B2 YRh (Pm-3m) was studied in LDA (remark: doubtful), where its electronic DOS in a window of about ±0.2 eV centered on the Fermi energy equals 0.519 states/eV per atom and its mean Fermi velocity ⟨v_F⟩ equals 4.885 10⁵ m/s. PtAgCu4 (Pm) ((001) plane strained biaxially by +1%, remaining dimensions unchanged) was studied in GGA-PBE, where its electronic DOS in a window of about ±0.2 eV centered on the Fermi energy equals 0.292 states/eV per atom. Within SevenNet-l3i5 (machine-learned potential), Nb4BPO2 (P-3m1) (remark: without LO-TO splitting) is found to have a highest Γ-point phonon frequency of 779 cm-1. FePd3B4 (Pm) was studied in GGA-PBEsol, where its ρ equals 9.078 g cm⁻³, its mean distance to the closest neighbouring atom equals 1.996 Å, its a-axis length equals 4.190 Å, its lattice constant b equals 3.077 Å, its length of lattice vector c equals 6.168 Å and its β angle of the conventional unit cell equals 105.8 °. Within GGA-PBEsol, a sheet of SnPtSe2S2 (+3% biaxial strain in its plane) is found to have a mean distance to the closest neighbouring atom of 2.487 Å, a thickness between the outermost atoms of 3.007 Å, a minimum distance from Pt to its nearest neighbors of 2.421 Å and a distance from platinum to the furthest atom in its first coordination sphere of 2.521 Å. Within r2SCAN+D4, InTe (P63/mmc) (+1.6% uniaxial strain parallel to [11-20]) is found to have a calculated bandgap of 0.39 eV. When InTe (P63/mmc) is measured, the band gap is 1.8 eV (film, 2 layers, scanning tunnelling spectroscopy). Within GGA-PBE, Sr2NbSnO6 (P4/mmm) is found to have a ρ of 5.748 g cm⁻³, a mean distance to the closest neighbouring atom of 2.208 Å, an a-axis length of 4.105 Å, a length of lattice vector c of 8.278 Å and an average of the 6 shortest interatomic distances from the Nb site of 2.036 Å. An isolated sheet of TaSe2 (at the lattice parameters of TaS2) was studied in r²SCAN, where its density of states at the Fermi level equals 0.687 states/eV per atom. Within CHGNet 0.3.0 (machine-learned potential), AuAg (Pm) is found to have a mean atomic volume of 18.0 A^3/atom. MgGeO3 (C2/m) (under biaxial strain of +2% in the (001) plane) was studied in GGA-PBEsol, where its average electron effective mass equals 0.34 m0. Within GFN1-xTB (tight binding), Cu4Cl3Br (P3m1) (remark: without LO-TO splitting) is found to have a highest Γ-point phonon frequency of 253 cm-1. Within LAK, ZrTiMo2Si4 (Pmm2) (+1% uniaxial strain parallel to [001]) is found to have a calculated bandgap of 0.00 eV. LaCN2Cl (P21/m) (under biaxial strain of +4.5% in the (001) plane) was studied in r²SCAN, where its calculated bandgap equals 3.83 eV. An isolated sheet of W2MoS3Se3 (uniaxial ΔL/L_0 = +2.4% along the in-plane direction orthogonal to a shortest lattice vector) was studied in r²SCAN, where its calculated minimum direct energy gap equals 1.593 eV. Within r2SCANh, NbP (I41md) is found to have a calculated bandgap of 0.00 eV. Measurements on NbP (I41md) find a band gap of 0 eV (a metal, no gap). Fe7CoPdNi5 (P4mm) was studied in MACE-MPA-0 (machine-learned potential), where its stiffness matrix element C44 equals 104.5 GPa, its Voigt-Reuss-Hill Poisson ratio ν_VRH equals 0.309, its longitudinal wave speed c_L in a polycrystal equals 5.537 km s⁻¹, its polycrystalline shear wave velocity equals 2.912 km s⁻¹ and its Debye temperature Θ_D from the average sound velocity equals 425.5 K. Ga5AlN6 (R3) was studied in PBEsol0, where its calculated bandgap equals 4.23 eV. InBNP (P3m1) was studied in GGA-PBEsol, where its bulk modulus B_0 equals 136 GPa. V3MoNi8 (C2/m) was studied in GGA-PBEsol, where its electronic DOS in a window of about ±0.4 eV centered on the Fermi energy equals 0.805 states/eV per atom. MnNBr (P-6m2) (at 1 GPa) was studied in rVV10 (remark: not the ground state), where its change in cell volume equals -2.755 %. Cd2SeTe (Cm) (-1% biaxial strain in the (001) plane) was studied in HSE06@PBE, where its calculated minimum direct energy gap equals 1.100 eV. HfSnPtSe6 (P3m1) (-1% uniaxial strain along [1-100]) was studied in HSEsol (remark: doubtful: the step to a band edge, which was taken from another method's bands, may not hold here), where its calculated bandgap equals 0.22 eV. TaNb4N5 (P-6m2) (under biaxial strain of +1.5% in the (0001) plane) was studied in GGA-PBEsol, where its a-axis length equals 2.976 Å, its length of lattice vector c equals 14.22 Å, its ρ equals 9.476 g cm⁻³, its mean distance to the closest neighbouring atom equals 2.228 Å, its minimum distance from Nb to its nearest neighbors equals 2.229 Å and its distance from niobium to the furthest atom in its first coordination sphere equals 2.237 Å. Within PET-MAD-S 1.6 (machine-learned potential), Ru3AuAlB7 (Pm) is found to have a G_VRH of 54.21 GPa and a Young's modulus (Voigt–Reuss–Hill average) of 142.2 GPa. Sn2Ge2SeTe3 (Cm) (-1% uniaxial strain parallel to [001]) was studied in GGA-PBEsol (remark: doubtful: the gap is so narrow that the bands may be inverted), where its average electron effective mass equals 0.32 m0. Within rev-vdW-DF2, D019 Ti3Ga (+1.5% uniaxial strain parallel to [11-20]) is found to have a mean atomic volume of 16.2 A^3/atom. In experiments on unstrained Ti3Ga (P63/mmc), the volume is 16.54 Å³/atom (diffraction). Within EAM (force field), Fe2CoAu (P4/mmm) (remark: doubtful: the cell is unstable against strain in DFT) is found to have a G_VRH of 60.91 GPa, a Young's modulus (Voigt–Reuss–Hill average) of 164.4 GPa, a stiffness matrix element C11 of 226.7 GPa, a stiffness matrix element C12 of 170.1 GPa, a stiffness matrix element C13 of 161.9 GPa and a stiffness matrix element C33 of 204.5 GPa. Within GGA-PBEsol, HfTi2V2N5 (Immm) is found to have a mean atomic volume of 9.5 A^3/atom. Within GGA-PBEsol, ThAsSe (P4/nmm) is found to have an electronic DOS in a window of about ±0.2 eV centered on the Fermi energy of 0.370 states/eV per atom. wurtzite ZnO (external pressure of 10 GPa) was studied in GGA-PBE, where its change in cell volume equals -6.433 %. Within SevenNet-0 (machine-learned potential), Cd4S2SeTe (Pmmm) (remark: without LO-TO splitting) is found to have a highest Γ-point phonon frequency of 219 cm-1. Cu2TlTe2 (I4/mmm) (external pressure of 1 GPa) was studied in MACE-MPA-0 (machine-learned potential), where its mean atomic volume equals 24.8 A^3/atom.